Calculated properties

Calculations on TaAlS₄ (space group No. 65) (+1% uniaxial strain parallel to [100]) with DFT-PBEsol yield a lattice constant a of 8.090 Å, a lattice constant b of 8.458 Å, a lattice constant c of 3.428 Å, a density of 4.760 g/cm³, a mean distance to the nearest neighbour of 2.370 Å and a shortest distance from S to its first shell of neighbours of 2.329 Å.
Calculations on PdMgF₄ (space group No. 65) (-1% (010) biaxial strain) with DFT-PBE yield a lattice constant a of 6.675 Å, a lattice constant b of 6.865 Å, a lattice constant c of 3.349 Å, a density of 4.474 g/cm³, a mean distance to the nearest neighbour of 2.042 Å and a shortest distance from F to its first shell of neighbours of 1.979 Å.
With DFT-PBEsol, we obtain for TaCo3 (space group R-3m) a lattice constant a of 5.089 Å, a lattice constant c of 18.50 Å, a density of 12.88 g/cm³, a mean distance to the nearest neighbour of 2.457 Å, a shortest distance from Co to its first shell of neighbours of 2.400 Å and a longest distance from Co to its first shell of neighbours of 2.689 Å. Experimentally, TaCo3 (R-3m) has a = 5.186, c = 18.87 Å (diffraction). Experimentally, TaCo3 (α, Cu3Au type, Pm-3m) has a density of 12.25 g/cm³ (X-ray density, metastable phase, X-ray diffraction).
With r²SCAN+D3(BJ), we obtain for Mo₂S₃Se (space group No. 44) a lattice constant a of 3.201 Å, a lattice constant b of 25.05 Å, a lattice constant c of 5.542 Å, a density of 5.485 g/cm³ and a mean distance to the nearest neighbour of 2.420 Å.
Calculations on zinc blende CdS (space group No. 216) with DFT-PBE yield a lattice constant a of 5.932 Å, a density of 4.597 g/cm³, a mean distance to the nearest neighbour of 2.569 Å, a shortest distance from Cd to its first shell of neighbours of 2.569 Å and a longest distance from Cd to its first shell of neighbours of 2.569 Å. In the lab, it shows a = 5.832 Å (X-ray diffraction) and a density of 4.82 g/cm³ (cubic).
With DFT-PBEsol, we obtain for SiCO₄ (space group No. 20) (-3.6% uniaxial strain parallel to [001]) a lattice constant a of 6.299 Å, a lattice constant b of 6.295 Å, a lattice constant c of 6.013 Å, a density of 2.900 g/cm³, a mean distance to the nearest neighbour of 1.425 Å and a shortest distance from Si to its first shell of neighbours of 1.627 Å.
Calculations on Ni₅Zr₃Si₈ (space group No. 25) (at 2 GPa) with DFT-PBE yield a lattice constant a of 3.867 Å, a lattice constant b of 6.884 Å, a lattice constant c of 8.350 Å, a density of 5.916 g/cm³, a mean distance to the nearest neighbour of 2.452 Å and a mean distance from the Ni site to its first shell of neighbours of 2.594 Å.
With DFT-PBEsol, we obtain for BaSrTi2O6 (space group P4mm) (+0.8% uniaxial strain along [110]) a lattice constant a of 3.948 Å, a lattice constant c of 7.907 Å, a density of 5.613 g/cm³, a mean distance to the nearest neighbour of 2.091 Å, a shortest distance from Sr to its first shell of neighbours of 2.705 Å and a mean transverse strain of -0.228 %.
With DFT-PBE, we obtain for GaInSb₂ (space group No. 156) (+1% uniaxial strain parallel to [11̄00]) a lattice constant a of 4.562 Å, a lattice constant c of 7.468 Å, a density of 5.316 g/cm³, a mean distance to the nearest neighbour of 2.747 Å, a shortest distance from In to its first shell of neighbours of 2.825 Å and a longest distance from In to its first shell of neighbours of 2.874 Å.
Calculations on cubic perovskite SnSrO₃ (-1% uniaxial strain parallel to [111]) with DFT-PBE yield a lattice constant a of 4.106 Å, a density of 6.103 g/cm³, a mean distance to the nearest neighbour of 2.220 Å, a shortest distance from Sr to its first shell of neighbours of 2.891 Å, a longest distance from Sr to its first shell of neighbours of 2.915 Å and a mean transverse strain of 0.265 %. As measured, unstrained SnSrO3 (orthorhombic, Pnma) has a density of 6.56 g/cm³ (powder, X-ray density).
With DFT-PBEsol, we obtain for Si₂N₂O (space group No. 36) a lattice constant a of 8.956 Å, a lattice constant b of 5.530 Å, a lattice constant c of 4.878 Å, a density of 2.755 g/cm³ and a mean distance to the nearest neighbour of 1.678 Å. Experimentally, it has a = 8.843, b = 5.473, c = 4.835 Å (diffraction, on the paper's own axes) and a density of 2.81 g/cm³ (orthorhombic, theoretical density).
With DFT-PBEsol, we obtain for Zn₄RbAs₃ (space group No. 123) (+1.6% uniaxial strain parallel to [110]) a lattice constant a of 4.144 Å, a lattice constant c of 10.19 Å, a density of 5.429 g/cm³, a mean distance to the nearest neighbour of 2.642 Å, a shortest distance from Zn to its first shell of neighbours of 2.489 Å and a longest distance from Zn to its first shell of neighbours of 3.215 Å. Experiment gives unstrained Zn4RbAs3 (P4/mmm) a = 4.171, c = 10.355 Å (200 K, diffraction).
With DFT-PBEsol, we obtain for MgInAlO4 (space group Imma) (-2% uniaxial strain along [001]) a lattice constant a of 5.967 Å, a lattice constant b of 6.182 Å, a lattice constant c of 8.443 Å, a density of 4.907 g/cm³, a mean distance to the nearest neighbour of 1.971 Å and a shortest distance from Al to its first shell of neighbours of 1.901 Å.
Calculations on rhombohedral LaOF with DFT-PBE yield a lattice constant a of 4.062 Å, a lattice constant c of 20.35 Å, a density of 5.959 g/cm³, a mean distance to the nearest neighbour of 2.465 Å and a shortest distance from La to another atom of 2.402 Å. In experiments on it, a = 4.052, c = 20.211 Å (powder X-ray diffraction). In experiments on LaOF (phase not stated), the density is 6.02 g/cm³.
Calculations on Mn₂BiAgO₆ (space group No. 65) with PBE+U yield a lattice constant a of 7.462 Å, a lattice constant b of 7.780 Å and a lattice constant c of 3.933 Å.
Calculations on Ti₂SiGe (space group No. 187) (+1% (112̄0) biaxial strain) with DFT-PBEsol yield a lattice constant a of 3.488 Å, a lattice constant c of 6.531 Å, a density of 4.807 g/cm³, a mean distance to the nearest neighbour of 2.569 Å, a shortest distance from Ti to its first shell of neighbours of 2.557 Å and a longest distance from Ti to its first shell of neighbours of 2.607 Å.